Ga2In4Se5S, sheet, isotropic in-plane strain of +1.5% / PBE0@PBE / calculated bandgap: 2.89 eV
In3GaTe4 (I422), +1.5% biaxial strain in the (110) plane / r2SCAN / relative change in the (110) interplanar spacing: -0.913 %
MgGePb2N4 (Ama2, no. 40) / PBEsol / formation enthalpy: 0.14 eV/atom
titanium oxide TiO2 (Fd-3m, no. 227) / PBEsol / atomic volume: 24.3 Å3/atom; vs expt.: TiO2 (P42/mnm): volume 10.41 Å³/atom (diffraction)
scandium indium nitride Sc3InN4 (R-3m, no. 166), uniaxial strain ε = +1.2% along [1-100] / LAK / calculated minimum direct energy gap: 2.237 eV
indium gallium aluminum oxide InGaAl2O6 (R3, no. 146) / HSE06@PBE / calculated bandgap: 4.99 eV
GaB3N2As2 (Pmm2, no. 25), at p = 6 GPa / rVV10 / atomic volume: 13.0 Å3/atom
In2S3 (R-3c) / MACE-MPA-0 (machine-learned potential) (remark: without LO-TO splitting) / highest optical phonon frequency at Γ: 311 1/cm; vs expt.: In2S3 (tetragonal defect spinel, I41/amd): highest zone-centre phonon 367 cm⁻¹ (Raman scattering)
xenotime-type LuPO4 / PBEsol / wavenumber of the lowest-lying optical phonon at the Brillouin zone centre (negative if imaginary): 112.4 1/cm / mean electronic dielectric constant ε∞: 3.397 / direction-averaged n(0): 1.843 / Δn (ne − no): 0.103; vs expt.: refractive index 1.855 (at 589 nm, along c)
Ag2PtNi (P3m1) / PBE / density of states within about 0.2 eV of the Fermi energy: 0.992 states/eV per atom / average electron speed at the Fermi level: 3.148 10⁵ m/s / spin polarisation in the vicinity of the Fermi level: -59.77 % / maximum local spin moment: 0.695 Bohr magnetons / free-carrier plasma energy averaged over all directions: 5.475 eV / Drude plasma frequency for light polarized in the basal plane: 5.879 eV
SnCdBi4Te8, sheet / r2SCAN / directionally averaged hole effective mass (harmonic mean): 0.602 m0
KCoF3 (P4/mmm), -3% uniaxial strain along [100] / HSEsol / maximum local spin moment: 2.766 Bohr magnetons; vs expt.: unstrained KCoF3 (P4/mmm): ordered moment 3.33 μB (powder, for Co, neutron diffraction)
Co3ZnF8 (P2/m), +3% uniaxial strain along [010], other dimensions held / PBEsol / magnetic moment per atom: 0.75 μB/atom
tungsten hafnium sulfide WHfS4, sheet / PBEsol / mean nearest-neighbor separation: 2.435 angstrom / vertical height h between the lowest and highest atoms: 3.166 angstrom / lattice parameter a: 3.280 angstrom / length of lattice vector b: 5.818 angstrom / ⟨d⟩ from the Hf site to its 6 NNs: 2.519 angstrom
gallium nitride GaN / PBEsol / calculated minimum direct energy gap: 1.895 eV; vs expt.: band gap 3.4 eV (hexagonal)
Co6MgGe3Si3 (P-6m2, no. 187), at p = 6 GPa / PBE / density of states within about 0.4 eV of the Fermi energy: 0.505 states/eV per atom